Computed values

When Rb2PtAs2 (Cmcm, #63) is calculated with r²SCAN, the energy of formation is -0.62 eV per atom. When Ba2Pd2Sn(100) surface (C2/c, #15) is calculated with r²SCAN, the work function is 2.05 eV. When Pd3Pb4 (P-3m1) is calculated with r2SCAN+rVV10, the density is 11.68 g/cm³, the cohesive energy is 3.87 eV/atom and the states at Fermi level is 0.387 per eV per atom. We ran r²SCAN on Rb8Nb2O9 (P-1, #2) and found that its energy of formation is -2.15 eV per atom. When Bi4V2O11 (Cm, #8) is calculated with r²SCAN, the volume is 14.2 Å³ per atom. We ran r²SCAN on TaMnSb (F-43m, #216) and found that its energy of formation is -0.04 eV per atom. When lanthanum silver oxysulfide (P4/nmm, #129) is calculated with r2SCAN+rVV10, the calculated band gap is 1.77 eV. When Ir6In2Sn3B2 (P-62m, #189) is calculated with LDA, the density is 14.04 g/cm³ and the states at Fermi level is 0.26 per eV per atom. When SmBe2Si2 (I4/mmm, #139) is calculated with r²SCAN, the volume is 15.2 Å³ per atom. When Eu2BeSiF2 (R3m, #160) is calculated with HSE06, the density is 5.61 g/cm³. We ran r²SCAN on Mg6Zr2H (P3m1, #156) and found that its volume is 20.7 Å³ per atom. When SrSn2As2 (R-3m) is calculated with r2SCAN+rVV10, the energy of the cheapest swap of two unlike atoms is 1.17 eV. We ran r²SCAN on the defect formed in silicon by removing 2 Si and inserting 1 As, 1 F and 2 H (structure 240628) and found that its energy from the start is -2.41 eV. When fluorite-type mercuric fluoride is calculated with r²SCAN, the electronic permittivity by r2SCAN is 3.40. We ran our DFT code (LDA) on Si(111) with mixed F/NC/P termination (1/3 ML each) under +3% strain (remark: counted from the hydrogen-terminated face) and found that its added surface stress is 1.44 N/m. When Tl2SnCl4F2 (C2/m) is calculated with r2SCAN+rVV10, the density is 5.41 g/cm³, the energy above competing phases is 22 meV/atom and the cohesive energy is 3.37 eV/atom. When LiAc2Ir3(10-11) surface (R-3m, #166) is calculated with PBE, the surface energy is 1.08 J/m². We ran r²SCAN on Pd2Pt2Te (Cmcm) and found that its energy of formation is -0.15 eV per atom. When Pt3Ga2Al4 (P4/mbm, #127) is calculated with r²SCAN, the density is 9.09 g/cm³, the energy above competing phases is 48 meV/atom, the cohesive energy is 4.95 eV/atom and the states at Fermi level is 0.37 per eV per atom. When rhombohedral strontium uranate is calculated with r2SCAN+rVV10, the net moment is 0.00 μB per atom. We ran VASP (PBEsol with hybrid band edges) on MoS2 incorporating 10% WS2 and 10^20.6 tantalum atoms per cm³, grown at 800 °C with anion share 1 under a hydrogen pressure of 10^−2 bar and subsequently heat-treated at 500 °C (remark: hydrogen from H2 or its compound with the anion, whichever gives it the lower chemical potential; in holes, at the solubility limit) and found that its log10 of the doping limit per cm³ is 19.13. When cubic double perovskite barium magnesium tungstate is calculated with r²SCAN, the bulk modulus is 136 GPa. When Ba2MgWO6 (Fm-3m) is measured, the bulk modulus is 137 GPa (powder, high-pressure equation of state). When the He interstitial (He(i)) in ZrCuGe2 (P4/nmm, #129) is calculated with r²SCAN, the binding energy of one added He atom is -2.70 eV, the volume that one added He atom takes up is 7.9 Å³ and the change of the cell's net moment with one He atom added is 0.00 μB. When 1-micron-thick GaAs with 1E15/cm³ doping is calculated with golden-rule ionisation rates on PBE orbitals with energies matched to HSE06, the electrons' ionisation threshold is 3.29 eV. We ran r²SCAN on LaIn (I4/mmm, #139) and found that its net moment is 0.15 μB per atom. When the (101) surface of Hf2Pd (I4/mmm) is calculated with PBE, the surface energy is 1.97 J/m². When ThGa (I4_1/amd, #141) is calculated with PBE, the volume is 25.8 Å³ per atom. In experiments on ThGa (Pnma), the volume is 25.58 Å³/atom (diffraction). We ran r²SCAN on lanthanum nickel carbide (Amm2, #38) and found that its energy of formation is -0.34 eV per atom. When BiWO4Cl (P4/nmm, #129) is calculated with HSE06+D3, the calculated band gap is 2.12 eV. We ran r²SCAN on the (21-31) surface of LiPt3P (P-62m) and found that its surface energy is 1.18 J/m². When Ir3Au on Ru(0001) at a strain of −1%, a temperature of 100 °C and a pressure of 10000 Pa is calculated with RPBE (remark: counted from water less hydrogen), the energy of adsorbed O is 0.81 eV. When YZr2W3Re3(0001) surface (P-3m1, #164) is calculated with RPBE, the adsorption energy of O by RPBE is -2.46 eV.